{"compound": "SnTi2O", "space_group": "Cmmm", "method": "LAK", "calculated band-gap energy [eV]": 0.00}
{"compound": "TiPtSi", "space_group": "F-43m", "method": "DFT (PBEsol)", "enthalpy of formation [eV/atom]": -0.99}
{"compound": "Sr4SSe3", "space_group": "P4/mmm", "method": "r2SCAN meta-GGA", "mean atomic volume [A^3/atom]": 30.1}
{"compound": "HfZrNiS4", "space_group": "Cm", "system": "+2% biaxial strain in (001), no Poisson relaxation", "method": "r2SCAN meta-GGA", "energy relative to the unstrained structure [meV/atom]": 8.860, "average of the two in-plane principal stresses (tension taken as positive) [GPa]": 3.527}
{"compound": "MgMnNi4Au2N2", "space_group": "I4/mmm", "method": "DFT (PBEsol)", "remark": "not the ground state", "enthalpy of formation [eV/atom]": -0.25}
{"compound": "Cd3Hg2S4Te", "space_group": "Imm2", "system": "+3% biaxial strain parallel to (100)", "method": "N12", "mean atomic volume [A^3/atom]": 27.8}
{"compound": "Na2TlNbO4", "space_group": "I-42m", "method": "DFT-LDA", "remark": "without LO-TO splitting", "top zone-centre optical mode [cm⁻¹]": 804}
{"compound": "IrPdCuGa", "space_group": "F-43m", "system": "+2% biaxial strain in (001), no Poisson relaxation", "method": "rSCAN", "DOS near EF (about ±0.2 eV) [states/eV per atom]": 0.346, "average band velocity magnitude at EF [10⁵ m/s]": 5.791, "energy relative to the unstrained structure [meV/atom]": 14.19, "average of the two in-plane principal stresses (tension taken as positive) [GPa]": 8.175}
{"compound": "Hg4CdSeTe4", "space_group": "R3m", "system": "applied [11-20]–[0001] shear of +1.2%", "method": "r2SCAN+rVV10", "energy relative to the unstrained structure [meV/atom]": 0.162, "shearing stress [GPa]": 0.130}
{"compound": "ScSbO4", "space_group": "Cmmm", "system": "-3% biaxial strain parallel to (010)", "method": "SCAN", "calculated smallest direct gap [eV]": 2.969}
{"compound": "aluminum antimonide", "system": "-2.4% biaxial strain parallel to (001)", "method": "DFT (PBEsol)", "calculated smallest direct gap [eV]": 1.539, "lab value": "unstrained AlSb (F-43m): smallest direct gap = 2.22 eV"}
{"compound": "BaSrCa2O2Te2", "space_group": "P3m1", "method": "DFT (PBEsol)", "εs": 12.1}
{"compound": "Sc2HfN", "space_group": "Immm", "method": "rev-vdW-DF2", "enthalpy of formation [eV/atom]": -1.03}
{"compound": "Ta2VSi2", "space_group": "P4/mbm", "method": "r2SCAN meta-GGA", "mean atomic volume [A^3/atom]": 14.8}
{"compound": "CdZn2SeTe2", "space_group": "P3m1", "method": "PBEsol+U", "remark": "doubtful: the gap is so narrow that the bands may be inverted", "orientationally averaged effective hole mass (harmonic average) [m_e]": 0.148}
{"compound": "Sr4Se2BrCl3", "space_group": "Cm", "system": "at the lattice parameters of Sr4Te2BrCl3", "method": "DFT (PBEsol)", "εs": 12.0}
{"compound": "LaMoN3", "space_group": "Pmc21", "system": "-1.6% uniaxial strain along [010]", "method": "DD-RSH-CAM+SOC", "calculated band-gap energy [eV]": 1.36}
{"compound": "WRu4Al3", "space_group": "Pmmm", "method": "MS1", "DOS near EF (about ±0.2 eV) [states/eV per atom]": 0.400}
{"compound": "V2PdSi2", "space_group": "Immm", "method": "HSE06 hybrid DFT", "minimum optical phonon frequency ω_min at the Γ point (imaginary modes negative) [cm⁻¹]": 127.0}
{"compound": "In2AlGaNSb3", "space_group": "Pmm2", "method": "rMS-RPBEl", "mean atomic volume [A^3/atom]": 26.9}
{"compound": "VReS3Se", "space_group": "P3m1", "system": "on the lattice of WReS3Se", "method": "r2SCAN+D3(BJ)+SOC", "net magnetization [μB/atom]": 0.25}
{"compound": "In3NPAs", "space_group": "P3m1", "system": "at 4 GPa", "method": "DFT (PBEsol)", "DOS near EF (about ±0.2 eV) [states/eV per atom]": 0.117}
{"compound": "Cs2H2FCl3", "space_group": "Fmm2", "system": "under uniaxial strain of -1.2% in the [100] direction", "method": "r2SCAN meta-GGA", "energy relative to the unstrained structure [meV/atom]": 0.170, "uniaxial tensile stress (negative in compression) [GPa]": -0.161}
{"compound": "Sr3CaRh4Sn4", "space_group": "I4mm", "method": "r2SCAN meta-GGA", "DOS near EF (about ±0.4 eV) [states/eV per atom]": 0.690, "highest zone-center phonon frequency of the computed cell [cm⁻¹]": 193.2, "enthalpy of mixing ΔH_mix from the P4/nmm end members SrRhSn and CaRhSn [meV/atom]": 3.035}